Computed values

We ran rVV10 on VInSbF6 in P3 and found that its cell volume per atom is 17 Å³/atom. We ran BEEF-vdW on potassium carbide (KC) in No. 71 and found that its cell volume per atom is 27 Å³/atom. Experiment gives KC (C2/m) a volume of 32.07 Å³/atom (diffraction). When Ti₂FeZn₃ intermetallic in No. 166 is calculated with PBEsol (remark: doubtful), the cell volume per atom is 14 Å³/atom. When RbMgP₃O₆ in No. 146 is calculated with LDA, the cell volume per atom is 15 Å³/atom. When rubidium palladium silver fluoride (Rb₂PdAgF₆) in No. 225 is calculated with HSE06, the cell volume per atom is 17 Å³/atom. When magnesium zinc oxide (MgZn₂O₃) in No. 44 is calculated with r2SCAN+D3(BJ)-ATM, the cell volume per atom is 12 Å³/atom. When Ca₂CoNi₂ intermetallic in No. 12 is calculated with PET-OMat-S (machine-learned potential) (remark: not the ground state), the cell volume per atom is 18 Å³/atom. When Ti3RuCN3 in P4mm is calculated with HSE06, the cell volume per atom is 10 Å³/atom. We ran HSE06 on Y₂Au₂Zn intermetallic in No. 65 and found that its cell volume per atom is 23 Å³/atom. When In₃P₂Sb in No. 8 is calculated with HISS, the cell volume per atom is 28 Å³/atom. We ran HISS on Ti₆Cd₂Cu intermetallic in No. 69 and found that its cell volume per atom is 17 Å³/atom. We ran r²SCAN on HgZn4Se2Te3 in R3m (+2.4% uniaxial strain along [11-20]) and found that its cell volume per atom is 28 Å³/atom. When beryllium hydride (BeH₂) in No. 122 (-3.6% [100] uniaxial strain) is calculated with PBEsol, the cell volume per atom is 7 Å³/atom. As measured, unstrained BeH2 (Ibam) has a volume of 8.09 Å³/atom (diffraction). We ran PET-MAD-S 1.6 (machine-learned potential) on Ba₂Mg₂CuAg intermetallic in No. 74 and found that its cell volume per atom is 30 Å³/atom. When lanthanum aluminum silicide (LaAl₂Si₂) in No. 164 (+1% (0001) biaxial strain) is calculated with HSE06, the cell volume per atom is 22 Å³/atom. When Pt₃Ni₂Au intermetallic in No. 123 is calculated with EAM (force field), the cell volume per atom is 14 Å³/atom.